First-principles data

GGA-PBEsol run on SrMgF4 (P21) finished: formation enthalpy = -3.72 eV atom⁻¹
r²SCAN run on NbI5 (P-1) finished: a = 7.263 Å, lattice parameter b = 7.844 Å, unit-cell edge length c = 10.595 Å, unit cell angle ∠(b, c) = 109.22 deg, beta = 91.12 deg, unit-cell parameter γ = 116.05 deg [expt.: a = 7.591, b = 10.322, c = 6.977 Å (X-ray diffraction, on the paper's own axes)]
GGA-PBEsol run on hexagonal Pt₂B (P6₃/mmc) finished: formation enthalpy = -0.20 eV atom⁻¹
GGA-PBE run on orthorhombic perovskite lanthanum gallate finished: volume = 12.2 Å³ per atom [expt.: volume = 11.78 Å³/atom (diffraction)]
r²SCAN0 run on rutile germanium dioxide finished: C33 = 654 GPa, C44 = 175 GPa, C66 = 285 GPa [expt.: C33 = 599.4 GPa (rutile structure, 298 K), C44 = 161.5 GPa (rutile structure, 298 K), C66 = 258.4 GPa (single crystal, ultrasonics)]
HSE run on orthorhombic Th₂Se₅ (Pbcn), r2SCAN-optimized structure finished: theoretical bandgap energy = 1.37 eV
LAK run on cubic GdRh₂ (Fd3̄m) finished: volume = 18.7 Å³ per atom
GGA-PBE run on C15 NbCo₂ (Fd3̄m) finished: volume = 12.7 Å³ per atom [expt.: volume = 12.95 Å³/atom (diffraction)]
r²SCAN0 run on marcasite-type osmium diantimonide finished: volume = 21.1 Å³ per atom [expt.: volume = 21.24 Å³/atom (298 K, diffraction)]
GGA-PBE run on hexagonal diiron phosphide finished: net magnetization = 0.98 μB per atom [expt.: saturation moment per atom = 0.9567 μB (hexagonal Fe2P type, magnetisation)]
B3LYP run on tetragonal zircon bismuth vanadate (I4₁/amd) finished: theoretical bandgap energy = 4.32 eV
revPBE+D3 run on monoclinic double perovskite strontium yttrium niobate finished: ε∞ = 4.56
BLYP run on monoclinic lanthanum calcium oxyborate (Cm) finished: formation enthalpy = -3.15 eV atom⁻¹
BEEF-vdW run on hetaerolite (zinc manganite) finished: formation enthalpy = -1.70 eV atom⁻¹ [expt.: formation enthalpy = -1337 kJ/mol (hetaerolite, 298.15 K)]
HSE06+D3 run on triclinic Na₂Be₄(B₂O₅)(BO₃)₂ (P1) finished: a = 8.786 Å, lattice parameter b = 12.608 Å, unit-cell edge length c = 15.134 Å, unit cell angle ∠(b, c) = 89.99 deg, beta = 89.99 deg, unit-cell parameter γ = 69.51 deg
r²SCAN+rVV10 run on monoclinic aluminum iodide (P2₁/c) finished: a = 9.568 Å, lattice parameter b = 6.048 Å, unit-cell edge length c = 11.899 Å, beta = 107.98 deg